Simulation summary

1. Ni$_4$Nb$_3$TaSi$_4$ (space group Pm, monoclinic): SevenNet-l3i5 (machine-learned potential) bulk modulus 206 GPa
2. GaAl$_5$Cu$_2$La$_2$ (space group Amm2, orthorhombic): r2SCAN+D3(BJ)-ATM+SOC density of states within about 0.4 eV of the Fermi level 0.276 states/eV per atom, energy of mixing from LaCuGa3 and LaCuAl3 in the I4mm structure -23.52 meV/atom
3. Sr$_3$NBi (space group Pm-3m, cubic), point defect P$_\text{N}$, 1/7 substitution: DFT-HSE06 calculated widest gap near the Fermi level 0.935 eV, calculated gap between filled and empty levels 0.935 eV; vs observed: Sr3NBi (Pm-3m): optical gap = 0.89 eV (at an unstated temperature, by diffuse reflectance, on a powder)
4. Al$_4$CdAs$_2$P$_2$S (space group Pm, monoclinic): MS0 (remark: doubtful: it includes the strain energy of another functional's geometry) energy of mixing from CdAl4P4S and CdAl4As4S in the R3m structure 5.629 meV/atom